First-principles data

NiTa₂V₃ (space group R-3m) by r2SCAN → lattice constant a 4.902 Å, lattice constant c 12.41 Å
ruthenium monoboride (RuB) (space group Immm) by r2SCAN → lattice constant a 2.917 Å, lattice constant b 4.933 Å, lattice constant c 5.701 Å, density 9.059 g/cm³, mean distance to the nearest neighbour 1.966 Å, shortest distance between two atoms 1.807 Å
CaPt2In (space group P63/mmc), Cd substituting for Ca, 1 in 8 by r2SCAN → lattice constant a 4.556 Å, lattice constant c 8.939 Å, mean distance from the doped site to its 8 nearest neighbours 2.949 Å, change in volume per atom -1.117 %
Fe4PdNi5 (space group Pmmm) by PBEsol → lattice constant a 2.525 Å, lattice constant b 3.493 Å, lattice constant c 12.71 Å, density 9.228 g/cm³, mean distance to the nearest neighbour 2.466 Å, shortest distance between two atoms 2.446 Å
Ca₂Ga₄InZn₃ (space group C222), Na replacing Ca, substituted fraction x = 1/6 by r2SCAN → lattice constant a 5.941 Å, lattice constant b 5.960 Å, lattice constant c 11.20 Å, mean distance from the doped site to its 16 nearest neighbours 3.362 Å, change in volume per atom 0.200 %
GaAl5As5Sb (space group Pm), Se substituting for As (site 5 of 5), 1 in 20 by r2SCAN → lattice constant a 7.059 Å, lattice constant b 4.063 Å, lattice constant c 9.984 Å, mean distance from the doped site to its 4 nearest neighbours 2.581 Å, change in volume per atom 0.072 %
wurtzite-derived magnesium germanium nitride by r2SCAN → lattice constant a 5.497 Å, lattice constant b 6.606 Å, lattice constant c 5.171 Å [experiment: a = 5.502, b = 6.625, c = 5.184 Å (293 K, powder XRD, on the paper's own axes)]
Ir₂Si (space group Pnma), Al replacing Si, substituted fraction x = 1/8 by r2SCAN → lattice constant a 5.274 Å, lattice constant b 3.994 Å, lattice constant c 7.681 Å, mean distance from the doped site to its 7 nearest neighbours 2.527 Å, change in volume per atom 0.255 %
B₂Fe₅Hf (space group Immm), Mn replacing Fe (9-fold site), substituted fraction x = 1/15 by r2SCAN → lattice constant a 3.191 Å, lattice constant b 6.570 Å, lattice constant c 8.435 Å, mean distance from the doped site to its 9 nearest neighbours 2.366 Å, change in volume per atom 0.094 %
chalcopyrite cadmium germanium phosphide (space group I-42d), Ta replacing Ge, substituted fraction x = 1/8 by HSE06 → lattice constant a 5.763 Å, lattice constant c 10.95 Å, mean distance from the doped site to its 4 nearest neighbours 2.399 Å, change in volume per atom 0.986 %
A15-type GeV₃, Sb replacing Ge, substituted fraction x = 1/8 by r2SCAN → lattice constant a 4.759 Å, mean distance from the doped site to its 12 nearest neighbours 2.727 Å, change in volume per atom 1.462 %
O₅RuW (space group Pmma) by r2SCAN → lattice constant a 6.882 Å, lattice constant b 3.727 Å, lattice constant c 6.207 Å
Pb₄SeSnTe₄ (space group R-3m), Ge replacing Sn, substituted fraction x = 1/4 by r2SCAN → lattice constant a 4.532 Å, lattice constant c 55.55 Å, mean distance from the doped site to its 6 nearest neighbours 3.079 Å, change in volume per atom -0.869 %
zinc metagermanate (ZnGeO₃) (space group Pnma), In replacing Ge, substituted fraction x = 1/8 by r2SCAN → lattice constant a 5.124 Å, lattice constant b 7.421 Å, lattice constant c 5.032 Å, mean distance from the doped site to its 6 nearest neighbours 2.105 Å, change in volume per atom 3.279 %
MgIn2Se4 (space group I-42m), S substituting for Se, 12.5% S by HSE06 → lattice constant a 5.793 Å, lattice constant c 11.89 Å, mean distance from the doped site to its 3 nearest neighbours 2.484 Å, change in volume per atom -1.395 %
U₂W (space group I4/mmm) by r2SCAN → lattice constant a 3.423 Å, lattice constant c 9.666 Å, density 19.35 g/cm³, mean distance to the nearest neighbour 2.838 Å, shortest distance between two atoms 2.764 Å
ordered PtS₀.₅Te₁.₅ (space group C2/m) by r²SCAN+D3(BJ) → lattice constant a 16.03 Å, lattice constant b 3.861 Å, lattice constant c 12.36 Å, density 8.643 g/cm³, mean distance to the nearest neighbour 2.554 Å, β of the conventional cell 126.0 °
Ga₃Sc₅ (space group C2/m), In replacing Ga (site 2 of 2), substituted fraction x = 1/12 by PBEsol → lattice constant a 8.034 Å, lattice constant b 13.91 Å, lattice constant c 5.868 Å, mean distance from the doped site to its 9 nearest neighbours 3.006 Å, change in volume per atom 1.103 %
cadmium cyanamide (CdCN₂) (space group R-3m), Ga replacing Cd, dopant: Ga, 6.25% by r2SCAN → lattice constant a 3.529 Å, lattice constant c 14.51 Å, mean distance from the doped site to its 6 nearest neighbours 2.105 Å, change in volume per atom -1.317 %
Al₃CoTi₄ (space group Cm) by r2SCAN → lattice constant a 10.54 Å, lattice constant b 3.023 Å, lattice constant c 9.085 Å, density 4.483 g/cm³, mean distance to the nearest neighbour 2.610 Å, β of the conventional cell 122.0 °
LaS₄Tl₅ (space group P-1) by r2SCAN → lattice constant a 4.234 Å, lattice constant b 8.466 Å, lattice constant c 9.496 Å
MoIr3 (space group P63/mmc), Ag substituting for Ir, 1 in 18 by r2SCAN → lattice constant a 5.513 Å, lattice constant c 4.404 Å, mean distance from the doped site to its 12 nearest neighbours 2.767 Å, change in volume per atom 0.726 %
CaRu₃Ta₂ (space group P4/mmm) by r2SCAN → lattice constant a 3.179 Å, lattice constant c 10.19 Å, density 11.37 g/cm³, mean distance to the nearest neighbour 2.723 Å, mean distance from Ta to its 8 nearest neighbours 2.702 Å
NO₂TiY (space group I2₁2₁2₁), C replacing N, substituted fraction x = 1/8 by r2SCAN → lattice constant a 5.460 Å, lattice constant b 5.507 Å, lattice constant c 7.692 Å, mean distance from the doped site to its 2 nearest neighbours 1.980 Å, change in volume per atom 0.757 %